Computed values

Q: What does r2SCAN give for a free-standing 2D crystal of ordered GeSe₀.₅Te₀.₅ (biaxially strained in plane by +0.5%)?
A: The ionization potential is 4.39 eV.

Task: estimate the revPBE+D3(BJ) result for Cu2HgPbTe4 (I-42m) (remark: doubtful: it includes the strain energy of another functional's geometry).
Answer: ΔH_f 0.05 eV atom⁻¹

Q: What does PW91 give for CdNa₂Se₂O₆ (R-3m)?
A: The electron effective mass is 0.61 m0.

Q: What does HSE06 give for ScInO3 (R-3) (+1% biaxial strain in the (0001) plane, other dimensions held)?
A: The calculated smallest valence-to-conduction band gap at the same k-point is 4.450 eV.

Q: What does PBE give for ordered Cs₀.₅K₀.₅Cr₂As₂ (C2/m) (pressurized to 3 GPa)?
A: The a-axis length is 16.42 Å, the unit-cell parameter b is 3.764 Å, the lattice parameter c is 6.579 Å, the mass density is 5.662 g cm⁻³, the average nearest-neighbour interatomic distance is 2.591 Å and the d_min(As–first shell) is 2.410 Å.

Task: estimate the PBEsol result for ZnMnO₂ (P3m1).
Answer: a-axis length 3.290 Å, lattice parameter c 5.328 Å, mass density 5.065 g cm⁻³, average nearest-neighbour interatomic distance 1.994 Å, d_min(Mn–first shell) 2.024 Å and distance from manganese to the furthest atom in its first coordination sphere 2.028 Å

Task: estimate the mBJ result for SnCdLi₂S₄ (Pmn2₁) (under biaxial strain of +1.5% in the (010) plane).
Answer: directional harmonic mean hole mass ⟨1/m_h*⟩⁻¹ 0.929 m0

Task: estimate the HSEsol result for AlCd₂O₄ (Fd-3m).
Answer: calculated E_g 0.00 eV

Q: What does PBE give for Mg₂PdPt (C2/m)?
A: The ΔH_f is -0.55 eV atom⁻¹.

Q: What does PBE give for NbVO₄ (Cmmm) (remark: doubtful: differences from other cells or methods may come from unequal k-meshes, smearings or other settings)?
A: The spin polarization around the Fermi energy is 84.99 %.

Task: estimate the PBE+D3(BJ) result for ReMo₃S₈ (Imm2) (pressurized to 2 GPa).
Answer: distance from rhenium to the furthest atom in its first coordination sphere 2.399 Å and volume change -3.406 %

Q: What does PBEsol give for ordered W₀.₅Mo₀.₅N (Pmm2)?
A: The a-axis length is 2.843 Å, the unit-cell parameter b is 2.850 Å, the lattice parameter c is 4.928 Å, the mass density is 12.80 g cm⁻³ and the average nearest-neighbour interatomic distance is 2.158 Å.

Q: What does PBE give for Pd₂BaAs₂ (C2/m)?
A: The mass density is 7.564 g cm⁻³, the average nearest-neighbour interatomic distance is 2.736 Å, the a-axis length is 11.56 Å, the unit-cell parameter b is 4.532 Å, the lattice parameter c is 4.553 Å and the conventional-cell β is 113.1 degrees.

Q: What does vdW-DF2 give for Ba3TiO5 (I4/mcm) (+0.5% biaxial strain in the (110) plane) (remark: doubtful)?
A: The directional harmonic mean hole mass ⟨1/m_h*⟩⁻¹ is 1.375 m0.

Task: estimate the MACE-MPA-0 (machine-learned potential) result for B2 RuHf (Pm-3m) (-3% (110) biaxial strain, out-of-plane dimension fixed) (remark: without LO-TO splitting).
Answer: ω_max(Γ) 183 cm^-1

Task: estimate the PET-MAD-S 1.6 (machine-learned potential) result for Rb2PbCdI6 (P4/mmm).
Answer: ΔH_f -1.23 eV atom⁻¹

Task: estimate the PBE+D3(BJ) result for PtTaS₄ (P2/m).
Answer: ΔH_f -0.68 eV atom⁻¹

Q: What does PBEsol+D3 give for ordered InSe₀.₇₅S₀.₂₅ (P3m1) (remark: doubtful: the gap is so narrow that the bands may be inverted)?
A: The directional harmonic mean hole mass ⟨1/m_h*⟩⁻¹ is 0.105 m0.

Task: estimate the LDA result for paraelectric lithium niobate (under biaxial strain of -1.5% in the (0001) plane).
Answer: strain energy 4.903 meV per atom and ⟨σ_∥⟩ (tension positive) -4.822 GPa

Q: What does PBE give for AlN (aluminum nitride) (F-43m)?
A: The mean atomic volume is 10.7 Å3/atom.
When AlN (P63mc) is measured, the volume is 10.43 Å³/atom (diffraction).

Task: estimate the GW (G₀W₀@PBE) result for PbBrI (P3m1) (+1.6% (0001) biaxial strain, out-of-plane dimension fixed).
Answer: calculated smallest valence-to-conduction band gap at the same k-point 3.453 eV

Task: estimate the PBE result for AlHf₄N₃ (P6₃/mmc) (under biaxial strain of +1% in the (0001) plane).
Answer: calculated E_g 0.00 eV

Task: estimate the PBEsol result for AgNa₄F₃Br₂ (Immm) (ε_[010] = +1%, uniaxial).
Answer: strain energy 0.246 meV per atom and stress along the uniaxial loading direction (positive for tension) 0.424 GPa

Task: estimate the PBE result for MnCdTe₂ (Pmmm).
Answer: maximum atom-resolved spin moment 4.106 μB